formula & space group & case & method & remark & magnetic moment per atom [Bohr magnetons per atom] & experimental value \\
\hline
hexagonal Fe$_2$AsI & #187 & on the lattice of Fe2AsBr & r2SCAN+rVV10 & - & 1.0 & - \\
tetragonal Y$_2$Fe$_2$O$_3$S$_3$ & #115 & - & DFT-PBE & - & 0.4 & - \\
nickel phosphorus trisulfide & - & two-dimensional (2D) nanosheet & PBE+U & not the ground state & 0.4 & - \\
cubic Co$_2$AgSn & #225 & - & LAK & not the ground state; doubtful: the cell isn't fully relaxed & 0.9 & - \\
tetragonal MnFe$_5$Ni$_6$ & #123 & -3% biaxial strain in the (001) plane & DFT-PBEsol & - & 1.3 & - \\
Ruddlesden–Popper Sr$_2$FeO$_3$F & - & - & DFT-PBEsol & - & 0.6 & - \\
orthorhombic Fe$_2$Pt$_3$Co$_3$ & #65 & at 20 GPa & DFT-PBE & - & 1.4 & - \\
Eu2RuSi3 & P6/mmm & - & PBE+U & - & 2.3 & - \\
hexagonal CoBC & #187 & at 6 GPa & WC & - & 0.5 & - \\
trigonal VW$_2$MoS$_8$ & #156 & at 1 GPa & SCAN & - & 0.1 & - \\
maricite sodium manganese phosphate & #62 & -1% biaxial strain in the (100) plane & r2SCAN+rVV10 & not the ground state & 0.7 & - \\
MnCoB2 & Pmn21 & - & DFT-PBE & - & 0.5 & Co0.5Mn0.5B (alloy, Pnma): saturation moment per atom = 0.4245 μB (VSM) \\
tetragonal CoFe$_2$Ni & #99 & - & DFT (LDA) & - & 1.8 & - \\
rhombohedral Mn$_2$OS & #166 & - & DFT-PBE & - & 0.0 & - \\
rhombohedral LiSr$_3$IrO$_6$ & #167 & -0.5% biaxial strain in the (0001) plane & DFT-PBE & - & 0.2 & - \\
rhombohedral FeIr$_3$Sn$_4$ & #146 & +0.8% biaxial strain in the (0001) plane & RPBE & not the ground state & 0.2 & - \\
manganosite (manganese(II) oxide) & - & - & LAK & not the ground state & 2.5 & - \\
MgAgAs-type ErNiSb & - & - & DFT (LDA) & - & 0.9 & - \\
L12 Pt3Mn & Pm-3m & spins ferromagnetic & DFT-PBEsol & - & 1.1 & Pt3Mn (Cu3Au type, Pm-3m): saturation moment per atom = 1.03 μB (77 K) \\
L10 FePt & P4/mmm & at 20 GPa & WC & - & 1.6 & FePt (P4/mmm) at ambient pressure: net moment = 1.7 μB/atom \\
zinc-blende vanadium nitride & - & - & LDA (VWN) & - & 0.0 & - \\
tetragonal BaMnAsBi & #119 & on the lattice of BaMnSbBi & DFT-r2SCAN & - & 0.0 & - \\
MnVP2 & P-3m1 & - & DFT-PBE & - & 0.3 & - \\
CoZnO2 & P1 & - & r2SCAN+rVV10 & - & 0.0 & - \\